Simulation summary

formula	space group	case	functional	remark	result	expt.
perovskite MnTiO3	-	-	PBEsol	not the ground state	largest atomic spin magnetic moment 3.948 Bohr magnetons	MnTiO3 (R-3): ordered moment = 4.529 μB (for Mn, 5 K, neutron powder diffraction)
tetragonal GdIr2Si2(100) surface	#139	8.1 Å thin film	r2SCAN	not the ground state	DOS within ~0.2 eV of EF 0.609 states/eV per atom; degree of spin polarisation around EF 8.63 %; largest atomic spin magnetic moment 7.172 Bohr magnetons	-
trigonal ZrTi2Pt3Si3	#156	-	r2SCAN	-	a-axis length 4.203 angstrom; cell length c 10.34 angstrom; volumetric mass density 8.990 g/cc; nearest-neighbor distance averaged over all atoms 2.537 angstrom; shortest nearest-neighbor distance 2.515 angstrom	-
monoclinic Ba4PdAu	#15	-	SevenNet-l3i5 (machine-learned potential)	-	lowest zone-center optical phonon frequency (negative if imaginary) 26.55 1/cm	-